crystal	space group	system	functional	theoretical band-gap energy [eV]	measured
Bi1 Ce1 Pd1	P6₃/mmc, #194	-	HSE06 hybrid DFT	0.00	-
Ba2 Br2 O1	Ibam, #72	-	DD-r2SCANH with spin-orbit coupling	5.82	-
K2 P5 Rh3 Ru3	I4̄m2, #119	-	r2SCAN+rVV10	0.00	-
F6 In1 Y1	P2₁/m, #11	-	HSE06 hybrid DFT	7.05	-
Mg2ScAlO5	R3m	-	r2SCAN meta-GGA	4.76	-
Ir2 K1 Sb2	I4/mmm, #139	-	r2SCAN meta-GGA	0.00	-
Co3 Ga5 La8 O24	R3̄, #148	-	r2SCAN+U	2.57	-
AgPo2Br	P21/c	-	HSE06 hybrid DFT	1.21	-
Cl1 Ga1 Te1	Pnnm, #58	-	HSE06 hybrid DFT	3.03	-
Ga3 Ge2 Pt1 Sc3	P6̄2m, #189	-	r2SCAN meta-GGA	0.00	-
La1 Sn1 Te3	P4/nmm, #129	-	r2SCAN+rVV10	0.00	-
LaCuSn	P63/mmc	-	r2SCAN meta-GGA	0.00	-
Hf1 Ra1 S3	Pm3̄m, #221	-	r2SCAN+rVV10	1.06	-
Ca2 Ir1 Mn1 Si2	P4/nmm, #129	-	r2SCAN meta-GGA	0.00	-
Na13C6H6Cl13	Cccm	-	r2SCAN meta-GGA	3.75	-
Li2 O5 Os1	R32, #155	-	HSE06 hybrid DFT	3.24	-
K2GeTeO6	R3	-	r2SCAN meta-GGA	3.69	-
Gd1 P2 Ru2	I4/mmm, #139	-	r2SCAN meta-GGA	0.00	-
SrUO4	R-3m	-	HSE06 hybrid DFT	3.58	-
Ag1 Au1 I2	Ibam, #72	-	HSE06 hybrid DFT	2.46	-
Hf2Sn2N	P-3m1	-	r2SCAN meta-GGA	0.00	-
Cl3 Ge1 Rb1	P2₁/m, #11	-	DD-RSH-CAM with spin-orbit coupling	6.11	optical gap = 3.9 eV (powder, UV-visible absorption edge)
Al1 As1 Ga1 P1	P3m1, #156	-	HSE06 hybrid DFT	1.95	-
Bi1 Cl1 S1	R3̄m, #166	-	DD-RSH-CAM with spin-orbit coupling	1.85	Bi1 Cl1 S1 (SbSI type, Pnma): band gap = 1.89 eV
Cd1 I1	C2/m, #12	-	r2SCAN+D4	2.40	-
Be1 Co2 O4	P3̄m1, #164	-	HSE06 hybrid DFT	3.46	-
NaLaBe4N4	I422	-	an optimally tuned hybrid with spin-orbit coupling	3.29	-
Fe1 Sc1 Si1	Pnma, #62	without spin polarization	r2SCAN meta-GGA	0.00	-
As1 Cl1 O1	P2₁/c, #14	-	HSE06 hybrid DFT	4.51	-
Pa1 Se4 Tl3	I4̄3m, #217	-	r2SCAN+rVV10	0.63	-
Ca5 N6 Si2	C2/m, #12	-	HSE06 hybrid DFT	3.45	-
3R-CuAlO₂	-	-	DD-r2SCANH with spin-orbit coupling	3.95	-